Computed values

At the r2SCAN+U level, WTiCa2O6 in No. 14 shows a volume of 11.6 Å³ per atom.
At the r²SCAN level, NaBaScSi2O7 in P21/m shows a volume of 13.4 Å³ per atom. As measured, it has a volume of 13.35 Å³/atom (diffraction).